DFT results

With DFT-HSE06, we obtain for Rb3NbTe4 (space group #217) a volume of 44.2 A^3/atom.
With PET-OMat-S (machine-learned potential), we obtain for Fe2PtNi3 (space group #123) (-2.4% biaxial strain in the (001) plane) a volume of 11.8 A^3/atom.
Calculations on Ni3AuS (space group #221) with SOGGA yield a volume of 13.4 A^3/atom.
With DFT-r2SCAN, we obtain for RbAlP (space group #12) a volume of 25.9 A^3/atom.
With r2SCAN+SOC, we obtain for Ta4SnC2As (space group P-6m2) a volume of 14.9 A^3/atom.
Calculations on Sr2LiAgIn4Si2 (space group Amm2) with HSE03 yield a volume of 24.3 A^3/atom.
With DFT-r2SCAN, we obtain for Ca2MgO3 (space group P-3m1) a volume of 12.3 A^3/atom.
Calculations on Ta5MoCo4 (space group #123) with DFT-PBEsol yield a volume of 14.3 A^3/atom.
With DFT-PBEsol, we obtain for Cu2B2SSe3 (space group P1) (C2 order with 50% unlike pairs) (remark: doubtful: it relaxed to a cell whose proportions differ from the given one's by over 8%) a volume of 15.8 A^3/atom.
With DFT-r2SCAN, we obtain for NbMoSnC (space group P-3m1) a volume of 15.3 A^3/atom.
Calculations on SrTaH7 (space group P21/m) with PET-MAD-S 1.6 (machine-learned potential) yield a volume of 9.9 A^3/atom.
Calculations on Co2CuAl3 (space group #123) (-0.75% biaxial strain in the (100) plane) with BEEF-vdW yield a volume of 12.1 A^3/atom.
With CHGNet 0.3.0+D3(BJ) (machine-learned potential), we obtain for thortveitite-type Sc2Ge2O7 (space group C2/m) a volume of 12.6 A^3/atom.
Calculations on TiPt2Al (space group #123) (-3% biaxial strain in the (001) plane) with DFT-HSE06 yield a volume of 14.2 A^3/atom.
With DFT-r2SCAN, we obtain for Ba3CaTe2Se2 (space group #65) a volume of 38.0 A^3/atom.
With DFT-PBEsol, we obtain for wurtzite-stannite Cu2CdGeS4 (space group Pmn21) (+1% biaxial strain in the (010) plane) a volume of 19.6 A^3/atom. In the lab, unstrained Cu2CdGeS4 (Pmn21) shows a volume of 19.85 Å³/atom (diffraction).
Calculations on Si2CGe (space group #26) (-0.5% biaxial strain in the (100) plane) with GFN1-xTB (tight binding) yield a volume of 16.1 A^3/atom.
Calculations on MgCdTe2 (space group Cm) (Cm order with 54% unlike pairs) with DFT-PBEsol yield a volume of 33.8 A^3/atom.
Calculations on YSc2As3 (space group #139) with vdW-DF3-opt1 yield a volume of 21.4 A^3/atom.
With DFT-r2SCAN, we obtain for LiCuAg3Zn4 (space group #44) (+1% biaxial strain in the (010) plane) a volume of 14.9 A^3/atom.
Calculations on magnesium germanide (Mg2Ge) (space group #189) with DFT-r2SCAN yield a volume of 19.8 A^3/atom.
Calculations on BaMoSe3 (space group #221) with r2SCAN-L yield a volume of 25.8 A^3/atom.
With DFT-PBEsol, we obtain for Ca2CdAsBi (space group #36) a volume of 27.1 A^3/atom.
Calculations on SrIrRhO6 (space group #162) with DFT-r2SCAN yield a volume of 13.9 A^3/atom.